Computed values

HSE06 predicts that AgCuAl₂Se₄ [I4̄2m] has a calculated E_g^dir of 1.75 eV and a bandgap calculated with spin–orbit coupling (SOC) of 1.71 eV.
r2SCAN gives K2ZnNp3O12 [C2/m] a calculated E_g^dir of 0.67 eV and a bandgap calculated with spin–orbit coupling (SOC) of 0.44 eV.
HSE06 gives Tl2MnHf2S6 [C2/m] a calculated E_g^dir of 2.21 eV and a bandgap calculated with spin–orbit coupling (SOC) of 2.03 eV.
HSE06 gives Ca₃ZnP [Pnma] a calculated E_g^dir of 0.25 eV.
HSE06 gives TaSbO4 [Pnna] a calculated E_g^dir of 4.19 eV, a bandgap calculated with spin–orbit coupling (SOC) of 4.13 eV and a calculated smallest direct gap including spin–orbit coupling (SOC) of 4.14 eV. When TaSbO4 (Pna21) is measured, the band gap is 3.7 eV (powder, diffuse reflectance).
HSE06 predicts that La₂MoN₄ [P2₁/c] has a calculated E_g^dir of 2.79 eV and a bandgap calculated with spin–orbit coupling (SOC) of 2.78 eV.
HSE06 gives C₂₀H₁₀O₁₈Sm₂ [P1̄] (remark: 4f levels left out) a calculated E_g^dir of 3.81 eV.
HSE06 gives C13H21NO3 [P21] a calculated E_g^dir of 4.84 eV and a bandgap calculated with spin–orbit coupling (SOC) of 4.85 eV.
HSE06 gives Na2AgF4 [P21/c] a calculated E_g^dir of 3.13 eV.
r2SCAN+rVV10 gives C17H14O3 [Cmc21] a calculated E_g^dir of 2.92 eV.
HSE06 gives NaLa₂TaO₆ [P2₁/c] a calculated E_g^dir of 5.86 eV, a bandgap calculated with spin–orbit coupling (SOC) of 5.69 eV and a calculated smallest direct gap including spin–orbit coupling (SOC) of 5.83 eV.
HSE06 predicts that SrV3O8 [C2/m] has a calculated E_g^dir of 2.60 eV.
r2SCAN+rVV10 gives RbBiCuBr₆ [P1] a calculated E_g^dir of 0.93 eV and a bandgap calculated with spin–orbit coupling (SOC) of 0.85 eV.
r2SCAN+rVV10 predicts that Pa₂SeBr₈ [C2/m] has a calculated E_g^dir of 1.35 eV and a bandgap calculated with spin–orbit coupling (SOC) of 1.08 eV.
HSE06 predicts that SnReF₆ [Fm3̄m] has a calculated E_g^dir of 4.17 eV.
HSE06 gives CsHg₂Br₅ [P2₁/m] a calculated E_g^dir of 3.03 eV, a bandgap calculated with spin–orbit coupling (SOC) of 2.89 eV and a calculated smallest direct gap including spin–orbit coupling (SOC) of 2.89 eV.
HSE06 predicts that PuNbO4 [C2/c] has a calculated E_g^dir of 2.67 eV.
r2SCAN+rVV10 gives C₁₃H₉ClN₂O₂ [P2₁] a calculated E_g^dir of 2.09 eV.
HSE06 predicts that MgMnWO₆ [P4₂nm] has a calculated E_g^dir of 2.33 eV and a bandgap calculated with spin–orbit coupling (SOC) of 2.33 eV.
HSE06 gives CsCO₂F [P2₁/m] a calculated E_g^dir of 6.91 eV and a bandgap calculated with spin–orbit coupling (SOC) of 6.84 eV.
HSE06 predicts that C₅H₁₁NO₅ [Cc] has a calculated E_g^dir of 6.96 eV and a bandgap calculated with spin–orbit coupling (SOC) of 6.93 eV.
HSE06 gives Rb₃Bi₃NpS₈ [R3̄m] a calculated E_g^dir of 2.37 eV.
HSE06 gives YAc(BO3)2 [C2/c] a calculated E_g^dir of 6.74 eV, a bandgap calculated with spin–orbit coupling (SOC) of 6.47 eV and a calculated smallest direct gap including spin–orbit coupling (SOC) of 6.74 eV.
HSE06 predicts that Rb₅NpO₆ [C2/m] has a calculated E_g^dir of 3.29 eV, a bandgap calculated with spin–orbit coupling (SOC) of 2.92 eV and a calculated smallest direct gap including spin–orbit coupling (SOC) of 2.94 eV.
HSE06 gives RbSbSe2 [P-1] a calculated E_g^dir of 2.28 eV, a bandgap calculated with spin–orbit coupling (SOC) of 2.14 eV and a calculated smallest direct gap including spin–orbit coupling (SOC) of 2.23 eV.
HSE06 gives Na₂UI₆ [R3̄] a calculated E_g^dir of 2.66 eV.
HSE06 predicts that GaNpBr₄ [Imma] has a calculated E_g^dir of 3.00 eV.
HSE06 predicts that Cs2PdBr4 [P4/mmm] has a calculated E_g^dir of 2.82 eV, a bandgap calculated with spin–orbit coupling (SOC) of 2.68 eV and a calculated smallest direct gap including spin–orbit coupling (SOC) of 2.68 eV.
r2SCAN+rVV10 predicts that C₁₈H₆Ag₂N₁₄ [P2₁/c] has a calculated E_g^dir of 0.95 eV.
HSE06 predicts that CsBaRhO₃ [C2/m] has a calculated E_g^dir of 2.02 eV.
HSE06 predicts that YSb3Se6 [P21/m] has a calculated E_g^dir of 1.07 eV, a bandgap calculated with spin–orbit coupling (SOC) of 0.95 eV and a calculated smallest direct gap including spin–orbit coupling (SOC) of 1.01 eV.
HSE06 gives PbSbSe₂F [P4/nmm] a calculated E_g^dir of 0.38 eV, a bandgap calculated with spin–orbit coupling (SOC) of 0.21 eV and a calculated smallest direct gap including spin–orbit coupling (SOC) of 0.21 eV.